Simulation summary

formula  space group  system  observed  functional  remark  result
Ni3Te2  P21/m  -  -  DFT (LDA)  -  N(E) within ~0.2 eV of EF 0.819 states/eV per atom
spinel Hf3N4  -  -  Hf3N4 (I-43d): volume = 10.75 Å³/atom (diffraction)  DFT-PBEsol  -  atomic volume 13.0 Å3/atom
Al3PAsSb  Cm  -  -  PBE+D3(BJ)  -  average electron effective mass 0.33 m0
ZrMnCoAl  F-43m, #216  -  -  PW91  -  DOS at the Fermi level 1.302 states/eV per atom; average vF 1.408 10⁵ m/s; spin polarization P close to the Fermi level -92.65 %; largest local spin magnetic moment μ_spin 0.917 Bohr magnetons
HgI  Pm-3m, #221  -  -  rev-vdW-DF2  -  N(E) within ~0.2 eV of EF 0.335 states/eV per atom; average vF 8.508 10⁵ m/s; ΔE relative to I4/mmm 218.3 meV/atom
Fe3CoMnNi  P4mm, #99  sheared by +3.6% between the [001] and [110] axes  -  DFT (LDA)  -  average nearest-neighbor distance 2.364 Å; shortest Ni–neighbor distance in the first coordination shell 2.394 Å; longest Ni–neighbour distance in the first coordination sphere 2.505 Å
RbSnBr2I  P4/mmm, #123  -  -  PBE+D3(BJ)  -  E_form -1.31 eV per atom
WSSe  -  sheet, biaxial strain ε∥ = +2%  -  GFN1-xTB (tight binding)  -  elastic strain energy 9.597 meV/atom; average in-plane stress (tensile positive) 2.422 N/m
CoPtBr4  -  sheet  -  DFT-PBEsol  -  electron work function 4.93 eV
PbZrTe3  P4mm, #99  -  -  SCAN  doubtful  directionally averaged hole effective mass (harmonic mean) 0.324 m0
Al6WO12  R-3, #148  -  -  DFT (LDA)  -  calculated minimum direct band gap 3.161 eV
Ta6CN2  P-31m, #162  P-31m site ordering, fraction of unlike pairs = 33%  -  rSCAN  -  N(E) within ~0.4 eV of EF 0.293 states/eV per atom
Ge2SbAlS5  -  sheet, biaxial strain ε∥ = -0.8%  -  DFT-HSE06  doubtful  E_vac − E_VBM 4.82 eV
Sc5PtSb3  P6_3/mcm, #193  -  -  DFT-PBE  -  atomic volume 21.8 Å3/atom
In2Ga2Al3P7  I-4m2, #119  -  -  DFT-r2SCAN  -  directionally averaged hole effective mass (harmonic mean) 0.287 m0
Au3CuSn4  C2/m  -2% biaxial strain in the (001) plane  -  PET-OMAD-S (machine-learned potential)  -  atomic volume 21.1 Å3/atom
h-BN  P6_3/mmc, #194  -  -  rev-vdW-DF2  doubtful  directionally averaged hole effective mass (harmonic mean) 1.024 m0
TaCrN2  Pmm2, #25  using the TaWN2 cell parameters  -  PW91  -  calculated VBM–CBM gap 0.00 eV
ordered Hg0.5Zn0.5S  P3m1, #156  +0.8% axial strain in the [0001] direction  -  DFT-PBE  -  elastic strain energy 0.411 meV/atom; stress along the uniaxial loading direction (positive for tension) 0.730 GPa
RuPt2NiSi2  R-3m, #166  -  -  DFT (LDA)  -  lattice parameter along the a axis 3.287 Å; cell length c 27.50 Å; crystallographic density Dx 11.73 g/cc; average nearest-neighbor distance 2.376 Å; shortest Ni–neighbor distance in the first coordination shell 2.299 Å; longest Ni–neighbour distance in the first coordination sphere 2.299 Å
NbSnS4  -  sheet  -  DFT-PBEsol  -  N(E) within ~0.2 eV of EF 0.452 states/eV per atom
Ti2NbTaSi4  Pmmm, #47  +1.6% biaxial strain in (010), no Poisson relaxation  -  rSCAN  -  N(E) within ~0.2 eV of EF 0.483 states/eV per atom
ordered AlSb0.25As0.75  P-43m, #215  -  -  PBE+D3  -  c44 48.85 GPa; Voigt-Reuss-Hill Poisson ratio ν_VRH 0.253; Vickers hardness (empirical model) 5.738 GPa; vL (polycrystal) 5.501 km s⁻¹; transverse elastic wave velocity in the polycrystal 3.162 km s⁻¹; Debye temperature ΘD from the average sound velocity 358.4 K
ordered Cd0.75Zn0.25S  Cmmm, #65  using the Cd3ZnSe4 cell parameters  -  DFT-PBEsol  -  average nearest-neighbor distance 2.575 Å; mean distance between the S site and its first-shell neighbors 2.722 Å
Al2TaVO8  Cm, #8  -  -  PET-OMat-S (machine-learned potential)  -  bulk modulus K 167 GPa
La2AsF2Cl  P4mm, #99  -  -  DFT-PBE  -  lattice parameter along the a axis 4.216 Å; cell length c 6.992 Å; crystallographic density Dx 5.693 g/cc; average nearest-neighbor distance 2.697 Å
LaNbO4  P-4m2, #115  -  -  DFT-PBEsol  -  directionally averaged hole effective mass (harmonic mean) 6.902 m0
MoTaN2  P4/mmm, #123  -  -  DFT-PBE  without LO-TO splitting  highest-frequency Γ mode without LO–TO splitting 481 1/cm
NaGaSi2O6  C2/c, #15  +2.25% axial strain in the [100] direction  NaGaSi2O6 (clinopyroxene (beta, low-density form), C2/c): a = 9.553, b = 8.698, c = 5.268 Å (single crystal, 295 K, single-crystal XRD, on the paper's own axes)  DFT-PBE  -  lattice parameter along the a axis 9.946 Å; b lattice parameter 8.787 Å; cell length c 5.357 Å; crystallographic density Dx 3.674 g/cc; average nearest-neighbor distance 1.744 Å; shortest Na–neighbor distance in the first coordination shell 2.411 Å
Sb2O3  P-3m1, #164  3 GPa  Sb2O3 (phase not stated) at ambient pressure: band gap = 4.2 eV  PBE0@PBE  -  calculated VBM–CBM gap 1.84 eV
beta-GaN  -  +0.5% axial strain in the [111] direction  unstrained GaN (F-43m): highest zone-centre phonon = 552 cm⁻¹  Stillinger-Weber (force field)  without LO-TO splitting  highest-frequency Γ mode without LO–TO splitting 865 1/cm
HfSnS4  Cmmm, #65  -0.75% (001) biaxial strain  -  DFT-PBEsol  -  atomic volume 22.3 Å3/atom